Simulation summary

[r2SCAN meta-GGA] BaAl2Ge2 (Pnma): V/N = 24.1 Å³/atom [measured: volume 23.98 Å³/atom (diffraction)]